First-principles data

| Crystal | Symmetry | Case | Method | Remark | Result | experimental value |
|---|---|---|---|---|---|---|
| selenium dioxide | Pmc2_1 | -1% equibiaxial strain in (001) | PBE+D3(BJ) | - | calculated minimum direct energy gap 3.857 eV | - |
| InGaSe2 | - | sheet | DFT-LDA | without LO-TO splitting | maximum zone-center phonon frequency (no LO-TO splitting) 274 cm-1 | - |
| N5 Nb4 V1 | P-6m2 | - | PET-OMat-S (machine-learned potential) | without LO-TO splitting | maximum zone-center phonon frequency (no LO-TO splitting) 653 cm-1 | - |
| Au1 F5 Fe1 K1 | Imma | - | DFT (r2SCAN) | - | maximum spin magnetic moment on a single atom 4.220 Bohr magnetons | - |
| Ga1 N3 Sc1 Y1 | P3m1 | ε = +2% along [11-20], all other strain components zero | PET-MAD-S 1.6 (machine-learned potential) | - | strain energy 4.943 meV per atom; stress along the uniaxial loading direction (positive for tension) 6.497 GPa | - |
| Ca1 Cl6 Pb1 Sn1 | P312 | -1.2% equibiaxial strain in (0001) | PET-OMat-S (machine-learned potential) | - | atomic volume 30.8 Å3/atom | - |
| Ti2PdNiSi4 | Pm | at 3 GPa | DFT (PBEsol) | - | electronic density of states near the Fermi level (within about 0.2 eV) 0.442 states/eV per atom | - |
| Ga1 Mg14 W1 | Amm2 | - | DFT (PBEsol) | - | ΔE_f 0.14 eV per atom | - |
| Fe2CoPt2 | I4mm | - | DFT (PBEsol) | - | maximum spin magnetic moment on a single atom 2.725 Bohr magnetons | - |
| Al2 Sc1 | Fd-3m | using the ErAl2 cell parameters | MACE-MPA-0 (machine-learned potential) | - | shear modulus (VRH average) 52.02 GPa; Hill-averaged Young's modulus 121.1 GPa; elastic constant C11 129.4 GPa; elastic constant C12 25.52 GPa; elastic constant C44 52.05 GPa; Poisson's ratio (Voigt–Reuss–Hill average) 0.164 | - |
| La2GaAl2As | Imm2 | +1.6% biaxial strain in the (001) plane | DFT (PBEsol) | - | atomic volume 23.5 Å3/atom | - |
| F3 N3 Pb2 Zr2 | Pmmm | 10 GPa | DFT (PBE) | - | first-shell F bond distance (max.) 2.268 Å; volumetric strain -7.155 % | - |
| C1 Nb1 V1 | P3m1 | +3% equibiaxial strain in (11-20) | MACE-MPA-0 (machine-learned potential) | - | strain energy 26.47 meV per atom; half-trace of the in-plane stress tensor (compression negative) 10.78 GPa | - |
| 4H-germanium carbide | - | - | SCAN | - | calculated band gap 2.41 eV | - |
| Cd2 F6 Sn1 | Cmmm | - | DFT (PBE) | - | incompressibility 84 GPa | - |
| Mg4ZnO5 | R-3m | - | DFT (PBE) | - | directionally averaged hole effective mass (harmonic mean) 1.257 m0; shear modulus (VRH average) 97.12 GPa; Hill-averaged Young's modulus 240.2 GPa; elastic constant C11 304.8 GPa; elastic constant C12 82.87 GPa | - |
| paraelectric lithium tantalate | - | +4.5% equibiaxial strain in (0001) | DFT (r2SCAN) | - | atomic volume 11.3 Å3/atom | unstrained LiTaO3 (R3c): volume = 10.56 Å³/atom (diffraction) |
| La1 Rb1 S2 | R-3m | -1.2% equibiaxial strain in (10-10) | DFT (PBEsol) | - | strain energy 2.072 meV per atom; half-trace of the in-plane stress tensor (compression negative) -0.945 GPa | - |
| ordered Zr0.5Ti0.5Se2 | P-4m2 | - | DFT (r2SCAN) | - | atomic volume 22.8 Å3/atom | Zr0.5Ti0.5Se2 (P2/m): volume = 23.13 Å³/atom (diffraction) |
| Cu2WS2Se2 | Fmm2 | +0.8% uniaxial strain along [010] | PET-OMat-S+D3(BJ) (machine-learned potential) | - | atomic volume 21.5 Å3/atom | - |
| Ca1 P1 S1 Y1 | P4/mmm | -0.8% equibiaxial strain in (100) | DFT (PBEsol) | - | c 5.597 Å; density 3.637 g/cc; mean nearest-neighbour distance 2.798 Å; smallest first-neighbour distance of yttrium 2.798 Å; first-shell Y bond distance (max.) 2.799 Å; out-of-plane strain normal to (100) 0.510 % | - |
| ordered ZnS0.5Te0.5 | P6_3mc | P3m1 chemical order, 50% hetero-pairs | DFT (PBE) | - | atomic volume 24.6 Å3/atom | - |
| H1 Ni2 | R-3m | uniaxial strain ε = -0.5% along [0001] | PET-OMat-S (machine-learned potential) | - | atomic volume 7.8 Å3/atom | - |
| wurtzite AlN | P63mc | - | PBE+D4 | - | frequency of the lowest Γ-point optical mode (negative values denote imaginary frequencies) 237.9 cm-1; direction-averaged optical dielectric constant 4.496 | electronic permittivity = 4.6 |